C40 WSi2 by HSE06 hybrid DFT → mean atomic volume 13.3 A^3/atom; vs experiment: WSi2 (I4/mmm): volume 13.48 Å³/atom (diffraction)
alpha-NaAlH4 by optB86b-vdW → mean atomic volume 11.3 A^3/atom; vs experiment: volume 11.92 Å³/atom (diffraction)